crystal; space group; system; experiment; functional; result
monoclinic ZnSnP4O12; C2/c; -; -; DFT-HSE06; calculated direct gap E_g^dir 5.36 eV
triclinic Na2Ni3O5; P-1; -; -; r2SCAN+U; calculated direct gap E_g^dir 0.79 eV
monoclinic BaZn2(PO4)2; P2_1/c; -; -; DFT-HSE06; calculated direct gap E_g^dir 6.12 eV
cubic Ba2ZnTeO6; Fm-3m; -; -; DFT-HSE06; "calculated direct gap E_g^dir 2.76 eV; ρ 6.94 g/cm^3; ΔE vs. competing phases -25 meV per atom"
orthorhombic germanium monoselenide; -; no spin; GeSe (orthorhombic layered, Pnma): smallest direct gap = 1.21 eV (300 K, photoreflectance); r2SCAN+rVV10; calculated direct gap E_g^dir 1.00 eV
trigonal CaZn2F6; P-31m; -; -; DFT-HSE06; calculated direct gap E_g^dir 7.59 eV
orthorhombic lead cyanamide (PbCN2); Pnma; -; -; DFT-HSE06; calculated direct gap E_g^dir 2.87 eV
orthorhombic Cu2CdSnTe2Se2; Fmm2; -; -; DFT-HSE06; "calculated direct gap E_g^dir 0.45 eV; calculated E_g (with SOC) 0.33 eV"